Computed values

Compound	Space group	Case	Functional	Result	experiment
CaAuBi	P-62m, #189	-	r²SCAN	atomic volume 26.0 Å^3/atom	CaAuBi (F-43m): volume 26.80 Å³/atom (diffraction)
CsRb3PtH4	I4mm, #107	-	r2SCAN+rVV10	density ρ 4.30 g/cc; energy above the convex hull of competing phases 48 meV per atom; cohesive energy of the solid 2.40 eV per atom	-
Tl2Cu2HfSe4	C2/m, #12	temperature: 300	r2SCAN+rVV10	proportion of heat-carrying phonon scattering due to four-phonon interactions in an r2SCAN BTE calculation at 300 K 17 %; mean free path above which phonons carry half of the heat at 300 K (Boltzmann transport, r²SCAN) 14.4 nm	-
K2AgAsCl6	Fm-3m	-	r2SCAN+rVV10	calculated band gap 1.33 eV	-
TiNb2Cd	F-43m, #216	-	linear response in PBEsol	electron-phonon interaction constant λ 0.76	-
LaRh3Ga2	P6/mmm	-	r²SCAN	formation energy from the elements -0.87 eV per atom	-
bismuth tantalate (BiTaO4)	C2/c, #15	-	r²SCAN	me* 1.44 m0	-
palladium disulfide (PdS2)	Pbca, #61	-	HSE06	formation energy from the elements -0.40 eV per atom	formation enthalpy -18.7 kcal/mol (298 K)